Computed values

compound	space group	case	method	remark	result	measured
ordered PdGe0.5Si0.5	Pmn2_1	(010) surface, film 11.6 angstroms in thickness	DFT (PBEsol)	doubtful: it includes the strain energy of another functional's geometry	surface energy σ 1.50 J/m²	-
ε-FeSi	P213	(001) surface, 8.8 Å film	DFT (PBEsol)	-	average nearest-neighbor distance ⟨dNN⟩ 2.288 Å; z_max − z_min of the slab's atomic positions 7.375 Å; smallest interatomic separation 2.267 Å	-
L10 NiCu	-	(110) surface, film 14.0 angstroms in thickness	DFT (LDA)	doubtful	electronic density of states near the Fermi level (within about 0.2 eV) 1.316 states/eV per atom	-
Sr3P4	Fdd2	(010) surface, film 8.6 angstroms in thickness	DFT (PBE)	doubtful: it includes the strain energy of another functional's geometry	surface energy σ 0.53 J/m²	-
La3YN4	Pm-3m	-	AM05	doubtful: it includes the strain energy of another functional's geometry	enthalpy of mixing ΔH_mix from the Fm-3m end members LaN and YN 59.93 meV atom⁻¹	-
PdTe2	P-3m1	(10-10) surface, film 17.7 angstroms in thickness	WC	-	calculated band gap Eg 0.00 eV	bulk PdTe2 (P-3m1): band gap = 0 eV (a metal, no gap)
zircon-type ZrSiO4	-	(110) surface, film 9.4 angstroms in thickness	PBE0@PBE	-	IP 9.45 eV	-
PtS2	Pnnm	(001) surface, 5.5 Å film	DFT (PBEsol)	-	electronic density of states near the Fermi level (within about 0.2 eV) 0.598 states/eV per atom	-
Li3Al2GaO6	C2/m	-	MACE-MPA-0 (machine-learned potential)	-	polycrystalline transverse sound velocity 4.973 km/s; θD from elastic constants 801.8 K	-
ordered Cu2Sb0.75As0.25	P4mm	neutral copper vacancy (site 3 of 6), 24-atom simulation cell, with respect to the elemental phases	PET-MAD-S 1.6 (machine-learned potential)	-	formation energy 0.14 eV	-
B20 NiSi	P213	(001) surface, 8.9 Å film	WC	-	work function 4.68 eV	NiSi (Pnma): work function = 4.82 eV
HfMoSi	Pnma	(100) surface, film 10.4 angstroms in thickness	PET-OMAD-S (machine-learned potential)	-	surface energy σ 3.00 J/m²	-